- orthorhombic SnGe₂SiO₈ (Pmmn, No. 59): HSE06@PBE theoretical energy gap 3.72 eV
- Ga3AlN2P2 (Cmm2), +3.6% biaxial strain in the (001) plane, other dimensions held: PBEsol+D3(BJ) theoretical energy gap 0.00 eV
- Ge7Si (C2/m), +0.5% biaxial strain in the (001) plane: PBEsol (remark: doubtful: the gap is so narrow that the bands may be crossed or inverted) theoretical energy gap 0.14 eV
- monoclinic Ag₂H₂OS (Pm, No. 6): PBE (remark: doubtful: the gap is so narrow that the bands may be crossed or inverted) theoretical energy gap 0.02 eV
- rhombohedral BiGa₅ (R-3m, No. 166): PBEsol theoretical energy gap 0.00 eV
- CsCl-type AlRu, -2.4% biaxial strain in the (001) plane: LDA theoretical energy gap 0.00 eV; vs lab value: unstrained AlRu (Pm-3m): band gap = 0 eV (metallic, no gap)
- InAs, +1.5% biaxial strain in the (110) plane: PBEsol theoretical energy gap 0.00 eV; vs lab value: unstrained InAs (sphalerite, F-43m): band gap = 0.36 eV (at Γ)
- rhombohedral ordered In₁.₅Ga₀.₅O₃ (R3, No. 146), -2.4% biaxial strain in the (11-20) plane: PBEsol theoretical energy gap 1.45 eV
- rhombohedral GaSb (R-3m, No. 166), at 2 GPa: HSE06 theoretical energy gap 0.00 eV; vs lab value: GaSb (cubic, F-43m) at ambient pressure: band gap = 0.72 eV (300 K)
- trigonal ordered SnS₁.₂₅Se₀.₇₅ (P3m1, No. 156), +2.4% biaxial strain in the (0001) plane, other dimensions held: HSE06@PBE theoretical energy gap 1.36 eV; vs lab value: unstrained SnS1.25Se0.75 (alloy, P-3m1): optical gap = 1.71 eV (300 K, piezoreflectance)
- β-BiAgSe₂, -2.4% biaxial strain in the (11-20) plane: PBE theoretical energy gap 0.00 eV; vs lab value: unstrained BiAgSe2 (P-3m1): band gap = 0.6 eV (at an unstated temperature)
- K3Ta2NbO9 (P4/mmm), +2% biaxial strain in the (110) plane, other dimensions held: vdW-DF theoretical energy gap 1.49 eV
- rhombohedral KNbO3 (R3m), +1% uniaxial strain along [0001]: LDA (VWN) theoretical energy gap 2.44 eV
- HfZr2O6 (P-3m1), at 8 GPa: WC theoretical energy gap 3.41 eV
- monoclinic InScYN₃ (Pm, No. 6): HSEsol theoretical energy gap 2.19 eV
- rhombohedral ordered AlP₀.₅As₀.₅ (R3m, No. 160), on the lattice of Ga2PAs: PBE theoretical energy gap 1.52 eV
- trigonal AlGaIn₂P₄ (P3m1, No. 156): PBE0@PBE theoretical energy gap 2.09 eV; vs lab value: Al0.25Ga0.25In0.5P (alloy, F-43m): band gap = 2.25 eV (disordered alloy, at direct-indirect crossover composition)
- LuFe6Ge3Si3 (P-6m2): MS2 theoretical energy gap 0.00 eV
- LuAlO3 (P63/mmc), -0.5% biaxial strain in the (10-10) plane: r2SCAN theoretical energy gap 4.19 eV
- Ti2HfCN2 (Imm2), +1% uniaxial strain along [100]: PBE theoretical energy gap 0.00 eV
- hexagonal AlBNP (P-6m2, No. 187), +1% biaxial strain in the (0001) plane: HSE06@PBE theoretical energy gap 0.47 eV
- anatase HfO₂: TASK theoretical energy gap 5.82 eV; vs lab value: HfO2 (monoclinic, P21/c): band gap = 6.0 eV (approximate)
- trigonal ordered Sc₀.₅Al₀.₅N (P3m1, No. 156): HSE06 theoretical energy gap 4.39 eV
- trigonal Co₂Ru (P-3m1, No. 164): PBE (remark: not the ground state) theoretical energy gap 0.00 eV